| formula | symmetry | case | experimental value | theory | remark | result |
|---|---|---|---|---|---|---|
| HfNbCN | R3m, rhombohedral | -1.5% [0001] uniaxial strain, lateral dimensions fixed | - | r²SCAN | - | density of states within about 0.2 eV of the Fermi level 0.320 states/eV per atom; mean Fermi velocity 6.838 10⁵ m/s |
| In4Ga3AlN8 | Pm, monoclinic | -1% equibiaxial strain in (001) | - | GGA-PBE | - | longest distance from Al to its first shell of neighbours 1.953 Å; strain normal to the (001) plane 0.816 % |
| HfSiC2 | P3m1 | +3% biaxial strain in the (0001) plane | - | PET-MAD-S 1.6 (machine-learned potential) | - | volume 13.7 Å³/atom |
| Mg2ZnO3 | I4/mmm | +0.8% biaxial strain in the (001) plane | - | GGA-PBEsol | without LO-TO splitting | top optical phonon 560 cm-1 |
| Ba3NSb | Pm-3m, cubic | same cell size and shape as Sr3NSb | - | GGA-PBE | - | lowest optical phonon at the zone centre (negative if imaginary) -284.1 cm⁻¹ |
| CdZn5Te6 | C222, orthorhombic | - | - | MACE-MPA-0 (machine-learned potential) | - | energy of formation -0.35 eV/atom |
| WTaSe2Te2 | P-6m2, hexagonal | uniaxial strain ∥ [1-100]: +1.6% | - | vdW-DF-C09 | - | density of states within about 0.2 eV of the Fermi level 0.547 states/eV per atom |
| Ba2BiTaO6 | P4/mmm, tetragonal | - | - | LAK | doubtful: it includes the strain energy of another functional's geometry | energy of formation -2.65 eV/atom |
| InGaSSe | - | sheet | - | GGA-PBE | - | lattice constant a 3.846 Å; mean distance to the nearest neighbour 2.530 Å; height between the outermost atoms 5.046 Å; shortest distance from Ga to its first shell of neighbours 2.438 Å; longest distance from Ga to its first shell of neighbours 2.644 Å |
| NbSeTe | - | sheet | - | GGA-PBE | - | work function 4.63 eV |
| Bi5AsSe3Te3 | P3m1, trigonal | - | - | LDA | doubtful: the gap is so narrow that the bands may be inverted | mean electron mass 0.32 m_e |
| Zn5S4Se | R3m, rhombohedral | pressurized to 3 GPa | - | PBE+D4 | - | hole mass (harmonic mean over directions) 0.402 m_e |
| TaMo3C4 | Pm-3m | on the lattice of TaV3C4 | - | GGA-PBEsol | doubtful | density of states within about 0.2 eV of the Fermi level 0.498 states/eV per atom |
| WMoN2 | P-3m1, trigonal | - | - | rSCAN | doubtful: it includes the strain energy of another functional's geometry | energy of formation -0.44 eV/atom |
| Cd3Ga2SiO8 | Cm, monoclinic | - | - | HSE06@PBE | - | computed band gap 2.27 eV |
| Al2NP | P-4m2, tetragonal | - | - | PET-OMAD-S (machine-learned potential) | - | shear modulus (Hill average) 65.36 GPa; Young's modulus (Hill average) 166.6 GPa; elastic constant C11 229.5 GPa; elastic constant C12 44.30 GPa; elastic constant C13 95.63 GPa; elastic constant C33 176.0 GPa |
| Ta2SSe3 | R3m | +3% biaxial strain in the (0001) plane | - | PBE+D3(BJ) | doubtful | density of states within about 0.4 eV of the Fermi level 0.608 states/eV per atom |
| ScAl5N6 | C2/m, monoclinic | - | - | GGA-PBEsol | without LO-TO splitting | top optical phonon 752 cm-1 |
| antifluorite lithia | - | - | - | r²SCAN | - | mean electron mass 0.51 m_e |
| TiAl2 | I4/mmm, tetragonal | - | TiAl2 (Cmmm): volume 16.09 Å³/atom (diffraction) | LDA | - | volume 15.4 Å³/atom |
| TaRuSi | Ima2, orthorhombic | +2% equibiaxial strain in (001) | TaRuSi (orthorhombic TiFeSi type, Ima2): a = 7.132, b = 11.292, c = 6.547 Å (300 K, powder XRD, on the paper's own axes) | r²SCAN | - | lattice constant a 7.408 Å; lattice constant b 11.37 Å; lattice constant c 6.354 Å; density 11.54 g/cm³; mean distance to the nearest neighbour 2.519 Å; shortest distance from Ta to its first shell of neighbours 2.580 Å |
| AuBiTe2O8 | P2, monoclinic | pressurized to 4 GPa | - | GGA-PBEsol | - | volume 13.4 Å³/atom |
| SrAg4CaO4 | C2, monoclinic | - | - | GGA-PBEsol | doubtful: it relaxed to a cell whose proportions differ from the given one's by over 8% | volume 16.1 Å³/atom |
| LiAlTi2O6 | P4/mmm | - | - | GGA-PBEsol | - | volume 10.8 Å³/atom |
| MgCdTe2 | P-4m2, tetragonal | - | - | GGA-PBE | - | volume 35.1 Å³/atom |
| MgCdSn2P4 | I-4, tetragonal | +2% equibiaxial strain in (001) | - | HSE06@PBE | - | computed smallest direct gap 1.461 eV |
| SnGe3Te4 | C2/m, monoclinic | - | - | GGA-PBEsol | - | energy of formation -0.13 eV/atom |
| magnesium metatitanate | I4/mcm, tetragonal | - | MgTiO3 (geikielite, R-3): band gap 3.7 eV | LDA | - | computed smallest direct gap 2.213 eV |
| MnPtNi6 | P4/mmm, tetragonal | - | - | LDA | - | net moment 0.85 μB/atom |
| TiRu2In | P4/mmm, tetragonal | - | - | optB86b-vdW | doubtful: it includes the strain energy of another functional's geometry | energy of formation -0.37 eV/atom |
| MoSn2S3Se3 | P3m1, trigonal | - | - | rev-vdW-DF2 | doubtful | density of states within about 0.2 eV of the Fermi level 0.244 states/eV per atom |
| PtNiAl2 | Pmn2_1, orthorhombic | -3% equibiaxial strain in (100) | - | GGA-PBEsol | - | volume 13.1 Å³/atom |